First-principles data

Calculations on tetragonal ordered Ba0.5Sr0.5TiO3 (I4mm) (uniaxial strain ∥ [100]: +3%) with rigid-ion Morse (force field) (remark: doubtful) yield a V/N of 12.7 Å³/atom.
Calculations on hexagonal rubidium silver telluride (Rb5AgTe3) (P-62m) (at 1 GPa) with r2SCAN yield a V/N of 44.6 Å³/atom.
Calculations on trigonal Te (P3221) (-0.8% uniaxial strain along [11-20]) with PET-OMat-S (machine-learned potential) (remark: doubtful: it relaxed to a cell whose proportions differ from the given one's by over 8%) yield a V/N of 35.1 Å³/atom. Measurements on unstrained Te (P3121) find a volume of 33.99 Å³/atom (diffraction).
With PBEsol, we obtain for orthorhombic Ga3Sb2As (Imm2) a V/N of 26.5 Å³/atom.
Calculations on monoclinic lutetium niobate (LuNbO4) (P2/c) with r2SCAN yield a V/N of 11.8 Å³/atom.
With SevenNet-l3i5+D3(BJ) (machine-learned potential), we obtain for CdHgSe2 (P-4m2) (+0.5% biaxial strain in the (001) plane) a V/N of 29.3 Å³/atom.
With r2SCAN, we obtain for tetragonal rhenium iron boride (Re2FeB2) (P4/mbm) a V/N of 9.9 Å³/atom.
Calculations on cubic magnesium lutetium sulfide (MgLu2S4) (Fd-3m) ((001)-plane biaxial strain: +1.2%) with PET-OMat-S (machine-learned potential) yield a V/N of 23.9 Å³/atom. Measurements on unstrained MgLu2S4 (Fd-3m) find a volume of 23.44 Å³/atom (diffraction).
With PBEsol, we obtain for hexagonal YNbN2S (P-6m2) a V/N of 14.5 Å³/atom.
With PBE, we obtain for Pd3Sn (P-6m2) (-1.2% biaxial strain in the (0001) plane) a V/N of 17.7 Å³/atom. As measured, unstrained Pd3Sn (Pm-3m) has a volume of 15.71 Å³/atom (diffraction).
Calculations on ZrPtS4 (P2/m) (-3% uniaxial strain along [010]) with PET-OMat-S+D3(BJ) (machine-learned potential) yield a V/N of 19.7 Å³/atom.
With PET-OMAD-S (machine-learned potential), we obtain for tetragonal strontium titanium tin oxide (Sr2TiSnO6) (P4/mmm) (at 4 GPa) a V/N of 12.3 Å³/atom.
Calculations on Zn2HfSnO6 (R3) (-2% biaxial strain in the (0001) plane) with PBEsol yield a V/N of 11.2 Å³/atom.
Calculations on rhombohedral PbZnSSe (R3m) with PBEsol yield a V/N of 22.0 Å³/atom.
Calculations on ScInN2 (P3m1) (-0.75% biaxial strain in the (0001) plane) with r2SCAN yield a V/N of 14.8 Å³/atom.
Calculations on rhombohedral sodium bismuth oxide (NaBiO2) (R-3m) with WC yield a V/N of 15.3 Å³/atom. Experiment gives NaBiO2 (C2/c) a volume of 15.60 Å³/atom (diffraction).